Simulation summary

DFT (r2SCAN) predicts that monoclinic Mg2As2O7 (space group #15) has a formation energy per atom of -2.05 eV/atom. DFT (r2SCAN) predicts that hexagonal Cd2Ti4N3 (space group #187) has a formation energy per atom of -1.36 eV/atom. DFT (r2SCAN) gives tetragonal Ba2VReO8 (space group #82) a formation energy per atom of -2.67 eV/atom. DFT (r2SCAN) gives Ti3Al2Bi (space group P4/nmm) a formation energy per atom of -0.24 eV/atom. r2SCANh predicts that orthorhombic YInO3 (no spin) has a formation energy per atom of -2.83 eV/atom. DFT (r2SCAN) predicts that CsCl-type LiHg has a formation energy per atom of -0.38 eV/atom. In experiments on it, the formation enthalpy is -87 kJ/mol (291 K, thermochemical data quoted from Bichowsky and Rossini). DFT (r2SCAN) gives SrCuN (space group Pnma) a formation energy per atom of -0.55 eV/atom. r2SCAN+D4 predicts that Hg(NO3)2 (space group Pa-3) has a formation energy per atom of -0.35 eV/atom. DFT (r2SCAN) predicts that Fe5Co2Pd5 (space group P4/mmm) has a formation energy per atom of -0.14 eV/atom. DFT (r2SCAN) gives orthorhombic BeF2 (space group #63) a formation energy per atom of -3.46 eV/atom. Experimentally, BeF2 (phase not stated) has a formation enthalpy of -1026.8 kJ/mol (298 K). DFT (r2SCAN) predicts that Hf6OsTe2 (space group P-62m) has a formation energy per atom of -0.50 eV/atom. r2SCAN0 gives monoclinic Mg8WO4(SO4)7 (space group #8) a formation energy per atom of -2.21 eV/atom.